Computed values

monoclinic As2Ga2InN (Cm, no. 8) by r2SCAN (remark: without LO-TO splitting) → highest Γ-point phonon frequency 563 cm^-1
cubic AlInSc2 (Fm-3m, no. 225) by PET-OMat-S (machine-learned potential) (remark: without LO-TO splitting) → highest Γ-point phonon frequency 242 cm^-1
BaPdSbO6 (P312) by SevenNet-0 (machine-learned potential) (remark: without LO-TO splitting) → highest Γ-point phonon frequency 580 cm^-1
tetragonal AuInSn (I4/mmm, no. 139) by AM05 → volume per atom 23 A^3/atom
tetragonal AgBa2Li3Y2 (I4mm, no. 107) by r2SCAN → volume per atom 31 A^3/atom
Ti2Sn (I4/mmm) by r2SCAN → unit cell dimension a 3.471 Å, c lattice constant 9.076 Å, D_calc 6.513 g/cm3, mean distance to the closest neighbouring atom 2.867 Å, shortest bond length from Sn to its first coordination sphere 2.900 Å, longest Sn–X distance (X = first-shell neighbor) 2.993 Å
monoclinic sulfur trioxide (P21/c, no. 14), +0.75% biaxial strain in the (001) plane by r2SCAN+D3(BJ) → lowest zone-center optical phonon frequency (negative if imaginary) 46.76 cm^-1
SnGe (C2/m), at 2 GPa by TM → electronic DOS in a window of about ±0.2 eV centered on the Fermi energy 0.017 states/eV per atom
Ba3V2O8 (R-3m), -1% biaxial strain in the (0001) plane by HSE06 → theoretical direct gap Eg,dir 5.677 eV, strain energy 1.245 meV atom⁻¹, average of the two in-plane principal stresses (tension taken as positive) -1.270 GPa [measured: unstrained Ba3V2O8 (R-3m): band gap 3.8 eV (powder, diffuse reflectance)]
monoclinic Ba2Bi2O2Te3 (C2/m, no. 12) by r2SCAN+D3(BJ) → hole effective mass (harmonic mean over directions) 0.338 m_0
AuZn2Ga (P4/mmm) by WC (remark: doubtful) → average Fermi velocity 9.745 10⁵ m/s
monoclinic Al3Ir (P2/c, no. 13) by rev-vdW-DF2 → electronic DOS in a window of about ±0.2 eV centered on the Fermi energy 0.287 states/eV per atom
orthorhombic Cu3Hf3InMg3Zn2 (Imm2, no. 44) by PET-MAD-S 1.6 (machine-learned potential) → enthalpy of formation -0.1 eV per atom
tetragonal AgLuPd2 (P4/mmm, no. 123), on the lattice of ScPd2Ag by HISS (remark: without LO-TO splitting) → highest Γ-point phonon frequency 201 cm^-1
orthorhombic AlInSe2SrTe2 (Pnc2, no. 30) by PET-MAD-S 1.6 (machine-learned potential) → enthalpy of formation -1.1 eV per atom
LaTaO4 (Cmc21) by r2SCAN → longest O–X distance (X = first-shell neighbor) 2.095 Å
cubic InMgRh2 (Fm-3m, no. 225) by PBEsol → enthalpy of formation -0.5 eV per atom
tetragonal Ag2CsRbS2 (P4mm, no. 99) by PBEsol → enthalpy of formation -0.6 eV per atom
In3AlP2Sb2 (P3m1) by r2SCAN (remark: without LO-TO splitting) → highest Γ-point phonon frequency 409 cm^-1
hexagonal scandium monotelluride (P-6m2, no. 187) by HSE12+SOC → electronic DOS in a window of about ±0.2 eV centered on the Fermi energy 0.914 states/eV per atom, average Fermi velocity 3.878 10⁵ m/s
LuBi3O4Br4 (I4mm) by TASK → theoretical energy band gap 3.7 eV
Fe2GaV (Fm-3m), -2.25% biaxial strain in the (001) plane by PBEsol → volume per atom 11 A^3/atom
Au3Zn (I4/mmm) by LDA (VWN) → electronic DOS in a window of about ±0.2 eV centered on the Fermi energy 0.314 states/eV per atom, average Fermi velocity 11.14 10⁵ m/s
tetragonal Lu2MgOY (P4/mmm, no. 123) by MACE-MPA-0 (machine-learned potential) → volume per atom 22 A^3/atom
hexagonal Mg2Te3Zn (P63/mcm, no. 193) by PBEsol → lowest zone-center optical phonon frequency (negative if imaginary) 53.56 cm^-1, direction-averaged lattice contribution to the thermal conductivity at 300 K 1.946 W m⁻¹ K⁻¹, 300 K lattice thermal conductivity (LTC) transverse to the c axis 1.939 W m⁻¹ K⁻¹, lattice thermal conductivity in the c direction at 300 K 1.961 W m⁻¹ K⁻¹, mean phonon thermal conductivity κph at 300 K, excluding phonon-isotope scattering 1.976 W m⁻¹ K⁻¹
orthorhombic Ca2CuGaRh (Imm2, no. 44), at 0.5 GPa by r2SCAN → longest Ca–X distance (X = first-shell neighbor) 3.564 Å, relative volume variation -0.758 %
Sr2Ca2Bi2S (I4/mmm), -3% uniaxial strain along [001] by AM05 → volume per atom 33 A^3/atom
tetragonal CaS2Sn (P4/mmm, no. 123), -1.5% biaxial strain in the (001) plane by r2SCAN+rVV10 → strain energy 5.618 meV atom⁻¹, average of the two in-plane principal stresses (tension taken as positive) -2.651 GPa
TaPtSe3Te (Cm), -2.4% biaxial strain in the (100) plane by rVV10 (remark: without LO-TO splitting) → highest Γ-point phonon frequency 247 cm^-1
monoclinic AuBr4Tl (C2/m, no. 12), -2.25% biaxial strain in the (010) plane, other dimensions held by LDA → strain energy 4.683 meV atom⁻¹, average of the two in-plane principal stresses (tension taken as positive) -1.177 GPa
CdZnHg2STe3 (Amm2), -2.4% biaxial strain in the (001) plane, other dimensions held by B3PW91 → theoretical energy band gap 1.1 eV
tetragonal Nb2VW3 (P4/mmm, no. 123) by HSE06 → lowest zone-center optical phonon frequency (negative if imaginary) 57.30 cm^-1